Simulation summary

[optPBE-vdW] CsPbSb (space group P63mc): hole conductivity effective mass (directional harmonic mean) = 0.355 mₑ, GH = 9.38 GPa, polycrystalline Young's modulus (Hill) = 23.95 GPa, C11 = 29.25 GPa, C12 = 13.73 GPa
[HSE06] CaLi4As2 (space group R-3m): calculated minimum direct energy gap = 2.465 eV, hole conductivity effective mass (directional harmonic mean) = 0.340 mₑ
[PBEsol+DMFT] HfZrIr2Co2In2 (space group P-4m2), -2.4% biaxial strain parallel to (001), zero out-of-plane strain: maximum dynamically screened moment of a d shell in the paramagnetic state = 0.720 μB, maximum equal-time d-shell moment = 1.517 μB, quasiparticle mass enhancement = 2.211
[r2SCAN] MgAu5Ag2 (space group I4/mmm), (100) plane strained biaxially by +0.75%: DOS near EF (about ±0.2 eV) = 0.272 states/eV per atom, strain energy = 0.431 meV per atom, average in-plane normal stress (+ tensile, − compressive) = 0.711 GPa
[HSE06] Cu2InBS4 (space group I-4): calculated minimum direct energy gap = 2.483 eV
[PBEsol] LaZnGa2Al4 (space group P4/mmm): mean atomic volume = 19.0 Å³/atom
[HSE06] chalcopyrite-type zinc tin phosphide, (110) plane strained biaxially by +3%: calculated energy gap = 1.23 eV; vs expt.: unstrained ZnSnP2 (I-42d): band gap 1.66 eV (298 K, direct)
[PBEsol] Ti7Mo6 (space group R-3m), (0001) plane strained biaxially by +1.5%: DOS near EF (about ±0.4 eV) = 1.119 states/eV per atom, strain energy = 6.431 meV per atom, average in-plane normal stress (+ tensile, − compressive) = 4.317 GPa
[PBEsol] GeSb2Te4 (GST124) (space group I-4m2): mean atomic volume = 30.5 Å³/atom
[r2SCAN] VCo3 (space group P63/mmc), -1.5% biaxial strain in the (0001) plane: mean atomic volume = 10.3 Å³/atom; vs expt.: unstrained VCo3 (P6/mmm): volume 11.21 Å³/atom (diffraction)
[ωB97X] K4CuAgSbBi (space group Cm), uniaxially strained by +1.5% along [001], zero transverse strain: calculated energy gap = 5.22 eV
[r²SCAN+rVV10] Ti3Sn2S3Se7 (space group P3m1): mean atomic volume = 23.1 Å³/atom
[MACE-MPA-0 (machine-learned potential)] Ir3AgCu2 (space group P3m1) (remark: without LO-TO splitting): ω_max(Γ) = 225 cm-1
[LDA] NbIr8 (space group I4/mmm): DOS near EF (about ±0.2 eV) = 0.879 states/eV per atom
[rev-vdW-DF2] Pb2SbTaO6 (space group R-3), at 6 GPa: mean atomic volume = 14.4 Å³/atom
[HSEsol] La2GaAl2Sb (space group P-6m2): DOS near EF (about ±0.2 eV) = 0.180 states/eV per atom
[optPBE-vdW] Ni2AuSn4 (space group R-3m): mean atomic volume = 20.8 Å³/atom
[PET-OMat-S (machine-learned potential)] In5NAs3Sb (space group R3m): incompressibility = 48 GPa
[PET-OMAD-S+D3(BJ) (machine-learned potential)] Au2HgGeS4 (space group I-42m): formation energy = -0.14 eV/atom
[r2SCAN] Sc4FePd (space group P4/mmm): reflectance R at λ = 589 nm = 51.04 %, n at 589 nm = 2.236, k at 589 nm = 2.792, n at 193 nm = 1.077, k at 193 nm = 2.033
[GW (G0W0@HSE06)] Al3B3N3SbP2 (space group P31m): calculated minimum direct energy gap = 1.782 eV, optical transition energy (median) = 6.948 eV
[HSE06] Sc5PdIn4 (space group P4/mmm) (remark: doubtful: the average over energy may be far from the value at the Fermi level itself, and can even change the other way): DOS near EF (about ±0.2 eV) = 0.472 states/eV per atom
[MS2] Pb2BiTaO6 (space group P4/mmm) (remark: doubtful: it includes the strain energy of another functional's geometry): formation energy = -1.58 eV/atom
[PET-MAD-S 1.6 (machine-learned potential)] Sn3Zn2CdSe3Te3 (space group P31m) (remark: without LO-TO splitting): ω_max(Γ) = 194 cm-1
[Stillinger-Weber (force field)] Cd2Hg4S3Se3 (space group P3m1), (0001) plane strained biaxially by +3.6%: strain energy = 22.28 meV per atom, average in-plane normal stress (+ tensile, − compressive) = 3.630 GPa
[r²SCAN+rVV10] CaMnCl4 (space group P2/m) (remark: doubtful): hole conductivity effective mass (directional harmonic mean) = 1.877 mₑ
[PBEsol] UCuP2 (space group I4/mmm), (001) plane strained biaxially by +3%: strain along the (001) plane normal = -3.851 %
[r2SCAN] VInO3 (space group P63/mmc), on the lattice of VGaO3: magnetization M = 0.40 μ_B/atom
[PBEsol] In7P5As2 (space group I-4m2), (100) plane strained biaxially by +1.5%: strain energy = 4.412 meV per atom, average in-plane normal stress (+ tensile, − compressive) = 1.789 GPa
[SevenNet-0 (machine-learned potential)] 9R-barium ruthenate, (0001) plane strained biaxially by +1%: strain energy = 1.516 meV per atom, average in-plane normal stress (+ tensile, − compressive) = 1.676 GPa
[PET-OMat-S (machine-learned potential)] Ta3Re4Si (space group Pmmm): formation energy = -0.32 eV/atom
[vdW-DF-C09] Al7P4Sb3 (space group R3): calculated energy gap = 1.21 eV